First-principles data

crystal, space group, theory, bulk modulus B [GPa], measured
orthorhombic MgO2, Pbca, DFT (r2SCAN), 141, -
tetragonal Ga7Ni2Co, I4/mmm, DFT (r2SCAN), 120, -
trigonal Re3MoB4, P-3m1, DFT (r2SCAN), 341, -
cubic Ca3SbO, Pm-3m, DFT (r2SCAN), 62, -
perovskite TiFeO3, -, r²SCAN+U, 216, "TiFeO3 (R-3): bulk modulus 181 GPa (powder, synchrotron X-ray diffraction in a multi-anvil press)"
rhombohedral SnAu4Cu, R3, DFT (r2SCAN), 131, -
orthorhombic IrPS, Pca21, DFT (r2SCAN), 201, -
AlB2-type YB2, -, DFT (r2SCAN), 167, -
tetragonal PtCoFe, I4mm, DFT (r2SCAN), 212, -
YbPt2AuB, P4mm, DFT (r2SCAN), 163, -
rhombohedral Al2Zn2Y3Si4As, R3m, DFT (r2SCAN), 82, -
monoclinic CaCo3O13P3, P21/m, r²SCAN+U, 103, -
LiBe2GaSe4, Pmn21, r²SCAN+rVV10, 60, -
trigonal Ag9Ba, P-31m, DFT (r2SCAN), 59, -
cubic Hf16N15, Im-3m, DFT (r2SCAN), 270, -
triclinic Be4Ac3NdO10, P1, DFT (r2SCAN), 146, -
orthorhombic Al2MgAs2Se, Imm2, r²SCAN+rVV10, 66, -
monoclinic CoVScB6, P2/m, DFT (r2SCAN), 253, -
trigonal MoB3As5, P3m1, DFT (r2SCAN), 132, -
hexagonal Bi3InPt4, P-6m2, DFT (r2SCAN), 121, -
tetragonal BiOI, P4/nmm, r²SCAN+rVV10, 37, -
tetragonal SnInAu2Li4, P4/mmm, DFT (r2SCAN), 52, -
monoclinic Ti2PbSrTl4S8, P2, r²SCAN+rVV10, 35, -
Sn3P4, P-43m, DFT (r2SCAN), 47, -
triclinic GaInAuAgTe3Se, P1, DFT (r2SCAN), 36, -
hexagonal Sn3La5O, P63/mcm, r²SCAN+rVV10, 63, -
monoclinic WFeSrBaO6, C2, r²SCAN+U, 140, -
monoclinic CuSbS2, C2/c, r²SCAN+rVV10, 41, "CuSbS2 (Pnma): bulk modulus 49 GPa (single crystal, synchrotron single-crystal XRD in neon)"
tetragonal MoZr4, I4/m, DFT (r2SCAN), 99, -
Ta13Nb2, P42/mnm, DFT (r2SCAN), 200, -
orthorhombic RhPt2CoO5, Imm2, r²SCAN+U, 200, -
NaAlSi6O(CN2)4N6, P21, DFT (r2SCAN), 61, -